Simulation summary

Experimentally, SrSiO3 (C2/c) at ambient pressure has a volume of 14.87 Å³/atom (293 K, diffraction). GGA-PBEsol gives SrSiO3 [Pm-3m] (at 15 GPa) a mean atomic volume of 9.2 A^3/atom.

r²SCAN predicts that Li2RbPSeS3 [Cm] has a Γ-point frequency of the computational cell's topmost phonon branch of 540.0 1/cm and a mixing energy relative to Li2RbPS4 and Li2RbPSe4 in the I-42m structure of 2.428 meV per atom.

HSE predicts that BaPt3B2 [P6/mmm] (lattice parameters set to BaRh3B2 values) has an electronic DOS in a window of about ±0.2 eV centered on the Fermi energy of 0.432 states/eV per atom.

M06-SX gives Be2CuInS4 [I-42m] a theoretical lowest direct bandgap of 3.195 eV.

HSE gives ordered Ga0.4Al0.2In0.4Sb [R3m] an average electron effective mass of 0.04 mₑ.

r²SCAN predicts that TiMo2AlC2 [P63/mmc] has a bulk resistivity at room temperature of 54.7 μΩ-cm.

r²SCAN predicts that AlPSSe3 [P1] (remark: without LO-TO splitting) has a highest Γ-point phonon frequency of 507 1/cm.

PBEsol+SOC predicts that Rh2CuAl4 [P4/mmm] (remark: doubtful) has an electronic DOS in a window of about ±0.2 eV centered on the Fermi energy of 0.393 states/eV per atom.